{"compound": "TeO2", "space_group": "Aea2", "method": "LDA (VWN)", "density of electronic states g(E) within roughly 0.2 eV on either side of the Fermi level [states/eV per atom]": 0.043}
{"compound": "Ba2CuO3 (barium copper oxide)", "space_group": "Immm", "method": "MS-B86bl", "density of electronic states g(E) within roughly 0.2 eV on either side of the Fermi level [states/eV per atom]": 0.117}
{"compound": "Ga4PAs2Sb", "space_group": "P-4m2", "method": "r²SCAN-L", "volume per atom [Å³/atom]": 24}
{"compound": "CsLiCu2Br4 (cesium lithium copper bromide)", "space_group": "I222", "system": "[100] axis strained by +1%, remaining dimensions unchanged", "method": "DD-RSH-CAM", "remark": "doubtful: the differences between the cells may be largely numerical noise or rounding", "calculated energy gap [eV]": 5.9}
{"compound": "MgSnGe2O6", "space_group": "R3", "method": "rVV10", "remark": "without LO-TO splitting", "highest optical phonon frequency at Γ [cm⁻¹]": 591}
{"compound": "intermetallic HfZrLiAg", "space_group": "P4mm", "method": "HISS", "density of electronic states g(E) within roughly 0.2 eV on either side of the Fermi level [states/eV per atom]": 0.387}
{"compound": "HfO2 (hafnium oxide)", "space_group": "Pa-3", "method": "DFT (LDA)", "remark": "doubtful: it includes the strain energy of another functional's geometry", "ΔHf [eV atom⁻¹]": -3.8, "experiment": "HfO2 (phase not stated): formation enthalpy = -1094 kJ/mol"}
{"compound": "rock-salt HfC", "space_group": "Fm-3m", "method": "DFT (r2SCAN)", "ΔHf [eV atom⁻¹]": -1.2, "experiment": "formation enthalpy = -219 kJ/mol (NaCl type)"}
{"compound": "InCuSr2O3S", "space_group": "P4/nmm", "method": "hybrid DFT (HSE06)", "remark": "without LO-TO splitting", "highest optical phonon frequency at Γ [cm⁻¹]": 649}
{"compound": "Fe5Si", "space_group": "C2/m", "method": "DFT-PBEsol", "lattice parameter a [Å]": 6.800, "unit-cell parameter b [Å]": 3.925, "lattice constant c [Å]": 4.811, "crystallographic density Dx [g/cm3]": 7.948, "average nearest-neighbor distance [Å]": 2.402, "average distance between Si and its 8 nearest neighbours [Å]": 2.405}
{"compound": "BaZnO2", "space_group": "Cmcm", "method": "PBEsol+D3(BJ)", "volume per atom [Å³/atom]": 15, "experiment": "BaZnO2 (P3121): volume = 16.84 Å³/atom (diffraction)"}
{"compound": "InAu2AsS4", "space_group": "P1", "system": "at 4 GPa", "method": "DFT (r2SCAN)", "calculated energy gap [eV]": 0.9}
{"compound": "Al3BN2P2", "space_group": "P-4m2", "method": "DFT (r2SCAN)", "remark": "without LO-TO splitting", "highest optical phonon frequency at Γ [cm⁻¹]": 730}
{"compound": "ScInNb2S8", "space_group": "P2", "method": "MACE-MPA-0+D3(BJ) (machine-learned potential)", "remark": "doubtful: the cell and its end members may not have kept one structure", "energy of mixing ΔE_mix (reference states: ScNbS4 and InNbS4, both in space group P2/c) [meV per atom]": 10.93}
{"compound": "VGa", "space_group": "Cmcm", "method": "DFT-PBEsol", "remark": "without LO-TO splitting", "highest optical phonon frequency at Γ [cm⁻¹]": 316}
{"compound": "PdPt3Te4 (palladium platinum telluride)", "space_group": "C2/m", "method": "DFT-PBEsol", "density of electronic states g(E) within roughly 0.4 eV on either side of the Fermi level [states/eV per atom]": 0.534, "VRH shear modulus G [GPa]": 20.16, "E_VRH [GPa]": 57.53, "maximum phonon frequency at Γ (simulation cell) [cm⁻¹]": 173.7, "energy of mixing ΔE_mix (reference states: PdTe and PtTe, both in space group P63/mmc) [meV per atom]": -2.941, "Voigt-Reuss-Hill Poisson ratio ν_VRH": 0.427}